W-phase MgYZn2 by PBEsol → electron-phonon resistivity at 300 K 11.7 micro-ohm cm
PdCu (space group R-3m), at the lattice parameters of PdAg by r2SCAN → electron-phonon resistivity at 300 K 6.6 micro-ohm cm [measured: unstrained PdCu (Pm-3m): resistivity = 5.48 μΩ cm (polycrystal, 295 K, resistometry)]
V2NbSb (space group Ama2), on the lattice of Ti2NbSb by r2SCAN (remark: doubtful) → electron-phonon resistivity at 300 K 213.2 micro-ohm cm
ZrTaNb (space group I4mm), at the lattice parameters of TiTaNb by PBEsol → electron-phonon resistivity at 300 K 39.8 micro-ohm cm